First-principles data

Compound  Symmetry  Case  experiment  Method  Remark  Result
rhombohedral Ta2NbCo9 (0001)  R-3m  12.3 Å slab  -  HSE06  doubtful  WF 5.0 eV
trigonal Zr4TiNbN6  P3m1  -  -  optPBE-vdW  -  near-Fermi-level density of states (DOS, window half-width ≈ 0.4 eV) 0.390 states/eV per atom
CrPd14Te  P4/mmm  neutral Pd vacancy (site 4 of 5), 32-atom cell  -  HISS  doubtful  net spin magnetisation per cell 3.607 Bohr magnetons
tetragonal LaZnNiGe2  I-4m2  -  -  PBEsol  -  ΔE_f -0.6 eV/atom
K4H3F  I4/mmm  (100) surface, 5.5 Å film  -  HSE06  -  surface energy per unit area 0.1 J/m2
tetragonal iron trialuminide (FeAl3)  P42/mnm  (0 0 1) surface plane, 15.7 Å slab  -  r2SCAN  -  valence band maximum below the vacuum level 4.0 eV
tetragonal TiAg4 (1 0 0)  I4/m  16.1 Å slab  -  vdW-DF-cx  doubtful: it includes the strain energy of another functional's geometry  surface energy per unit area 2.0 J/m2
LaNi2SnP  P4/nmm  (100) surface, 4.3 Å film  -  LDA  doubtful  near-Fermi-level density of states (DOS, window half-width ≈ 0.2 eV) 0.819 states/eV per atom
AgIn5  -  thin (110)-oriented layer, ~9 Å thick, outermost In replaced by Cd  -  PBEsol  doubtful  near-Fermi-level density of states (DOS, window half-width ≈ 0.2 eV) 0.386 states/eV per atom
fergusonite lanthanum orthoniobate  C2/c  point defect In_Nb, 1 out of 4  undoped LaNbO4 (monoclinic fergusonite, C2/c): band gap 4.35 eV (powder, UV-vis diffuse reflectance)  SCAN+rVV10  -  calculated largest eigenvalue gap in the neighborhood of the Fermi level 3.417 eV; calculated energy separation between the highest filled and lowest empty states 0.695 eV
monoclinic Mg2GeSi2O8  C2/m  -  -  HSE06  -  calculated minimum direct band gap 5.264 eV
orthorhombic LuAu3 (1 0 0)  Pmmn  7.4 Å slab  -  r2SCAN+rVV10  -  WF 4.3 eV
cubic ScHfAl4  F-43m  neutral point defect Sc_Al, 48-atom simulation cell  -  r2SCAN  -  near-Fermi-level density of states (DOS, window half-width ≈ 0.4 eV) 0.432 states/eV per atom
delafossite PtCoO2  -  point defect Si_Co, 1 out of 7  -  r2SCAN+rVV10  doubtful: it includes the strain energy of another functional's geometry  substitutional energy -2.8 eV
tetragonal In8N3As5  I-4m2  point defect Sb_As (site 2 of 2), 1 out of 10  -  r2SCAN  -  near-Fermi-level density of states (DOS, window half-width ≈ 0.4 eV) 0.204 states/eV per atom
CrMnIrSi  -  thin (110)-oriented layer, thickness: approx. 8 Å  -  PBEsol  doubtful  unit-cell edge length a 4.103 Å; length of lattice vector b 5.803 Å; avg. NN distance r_NN 2.472 Å; thickness d from the bottommost to the topmost atom 6.488 Å
Sc3Rh2In3  P-62m  Ir substituting for Rh, 1 in 6  -  r2SCAN+SOC  -  near-Fermi-level density of states (DOS, window half-width ≈ 0.4 eV) 0.570 states/eV per atom
trigonal Ca3Al3Si2TaO14  P321  point defect Ge_Al, 1 out of 9  -  MACE-MPA-0 (machine-learned potential)  -  substitutional energy 3.8 eV
cubic Hf3UN4  Pm-3m  -  -  r2SCAN  -  polycrystalline P-wave velocity 5.919 km s⁻¹; transverse acoustic velocity v_T in polycrystalline form 3.433 km s⁻¹; elastic Debye temperature θ_D 492.1 K
monoclinic ordered Sc0.5Ga0.25Al0.25N  C2/m  -  -  LDA  doubtful  effective mass of electrons 0.44 m_e
MgCd2Te3  P21  neutral Cd vacancy (site 1 of 2), 24-atom cell  -  LDA  doubtful: the moment doesn't fit the electron count, so bands are partly filled on this k-mesh  calculated largest eigenvalue gap in the neighborhood of the Fermi level 1.020 eV; calculated energy separation between the highest filled and lowest empty states 0.000 eV
monoclinic ordered Sr0.75Ca0.25O3  C2  -  -  HSE06  -  calculated E_g 4.7 eV
rhombohedral YSiO (11-20)  R-3m  7.5 Å slab  -  rev-vdW-DF2  -  electron affinity 3.7 eV
tetragonal Y4Ag  I4/m  neutral point defect V_Ag, 25-atom simulation cell  -  r2SCAN  -  mean outward NN displacement Δr around the defect -0.045 Å; maximum atomic displacement in the host lattice 0.046 Å
hexagonal Ti6Bi2P (10-10)  P-62m  18.8 Å slab  -  HSE06  -  calculated E_g 0.0 eV
trigonal SbTeCl  P3m1  neutral point defect Te_Cl, 27-atom supercell, referenced to the pure elements  -  rVV10  doubtful  energy of formation 1.9 eV
HfRuSi  Pnma  (010) surface, 6.1 Å film  -  PBEsol  -  WF 4.5 eV
orthorhombic RhGeO4  Cmmm  -  -  r2SCAN  -  near-Fermi-level density of states (DOS, window half-width ≈ 0.2 eV) 0.481 states/eV per atom
tetragonal TiNb (1 1 0)  P4/nmm  4.6 Å slab  -  r2SCAN  -  avg. NN distance r_NN 2.605 Å; height difference between the highest and lowest nuclei in the film 2.218 Å; shortest interatomic contact 2.593 Å
MnAu7  C2/m  Mo substituting for Mn, 1 in 4  -  HSE06  doubtful: it includes the strain energy of another functional's geometry  substitutional energy 2.5 eV
cubic copper(I) tetracyanoborate (CuBC4N4)  P-43m  point defect F_B, 1 out of 4  -  PBEsol  doubtful: a label or description may not fit the structure that was computed  doped-site bond distance d_avg, averaged over the 4 nearest neighbours 2.304 Å; relative variation of the volume per atom -0.518 %
Ga4BP5  R3m  -  -  PBEsol  -  ΔE_f -0.3 eV/atom